First-principles data

| compound | symmetry | case | theory | remark | calculated band gap [eV] | experiment |
|---|---|---|---|---|---|---|
| AlB4N5 | R3m | at 15 GPa | LAK | - | 3.74 | - |
| Cu2GaBSe4 | I-4 | - | PBE0 | - | 2.75 | - |
| K3NaN4F2 | Cm | - | r²SCAN+SOC | - | 0.00 | - |
| Na3Ag3Sb2 | R-3m | +1% uniaxial strain along [0001] | LDA | - | 0.00 | - |
| orthorhombic lanthanum scandate | Pnma, no. 62 | (001) plane strained biaxially by +0.8% | evGW0@PBEsol | - | 7.17 | unstrained LaScO3 (Pnma): band gap = 6.0 eV (onset of optical conductivity) |
| Cs₃AuCl₂ | I4/mmm, no. 139 | - | PBEsol+D3 | - | 2.33 | - |
| HgGeCl₆ | R3̄, no. 148 | - | r²SCAN+D3(BJ) | - | 1.49 | - |
| Au₂GaSb | R3̄m, no. 166 | - | MS-B86bl | - | 0.00 | - |
| Cd₄Hg₂STe₅ | P3m1, no. 156 | (0001) plane strained biaxially by +1% | r2SCAN | doubtful: the gap is so narrow that the bands may be crossed or inverted | 0.09 | - |
| Al₂BAs₃ | Imm2, no. 44 | (100) plane strained biaxially by +0.5% | HSE03 | - | 1.25 | - |
| TaPtAl | I4mm, no. 107 | - | r²SCAN+D3(BJ) | - | 0.00 | - |
| Rb₂VI₃F | Immm, no. 71 | at the lattice parameters of K₂VI₃F | HSE06 | - | 2.80 | - |
| K₂CaZnSTe₂ | Cm, no. 8 | - | SCAN | - | 2.38 | - |
| La₃YTeSe₃At₄ | Cm, no. 8 | - | HSE06+D3(BJ) | - | 2.68 | - |
| Cd2SSe | P-4m2 | - | WC | - | 0.60 | - |
| Cd₅SnS₄Te₂ | P3m1, no. 156 | - | vdW-DF3-opt1 | doubtful: the gap is so narrow that the bands may be crossed or inverted | 0.03 | - |
| MgLaCuP₂ | P3m1, no. 156 | (112̄0) plane strained biaxially by -0.8% | HSE06 | - | 1.11 | - |
| MgCu₂GeTe₄ | I4̄2m, no. 121 | (001) plane strained biaxially by +4.5% | B1WC | - | 0.72 | - |
| Mn₂InB₂ | Cmmm, no. 65 | - | LAK | - | 0.00 | - |
| HfAl5 | Cmmm | - | vdW-DF-cx | - | 0.00 | - |
| MgCd3SeTe3 | Pmm2 | - | SCAN | - | 1.18 | - |
| TiNi₂Si₂ | I4/mmm, no. 139 | - | HSE06 | - | 0.00 | - |
| RbKCa2As2 | P4mm | - | HSE06 | - | 1.98 | - |
| InGa₃Al₃As₇ | R3m, no. 160 | - | HSE06 | - | 1.10 | - |
| beryllium telluride | R3̄m, no. 166 | - | HSE06+D3(BJ) | - | 2.54 | BeTe (zincblende, F-43m): band gap = 2.7 eV |
| Ru₂AgCu₃ | Amm2, no. 38 | under an applied pressure of 1.5 GPa | PBEsol | - | 0.00 | - |
| BeZnTe2 | Pmc21 | - | PBE0 | - | 3.16 | - |
| chalcopyrite copper indium telluride | - | - | HSE06 | - | 0.97 | band gap = 0.96 eV |
| Ba₂LaSbO₆ | C2/m, no. 12 | - | r²SCAN+D3(BJ)-ATM | - | 4.84 | - |
| MgHg₄Se₅ | I4̄m2, no. 119 | - | optB88-vdW | - | 0.00 | - |
| CuIn2BiSe2 | I-4m2 | - | HISS | - | 0.00 | - |
| SnPtS₂Se₂ | Cm, no. 8 | - | HSE03 | - | 0.79 | - |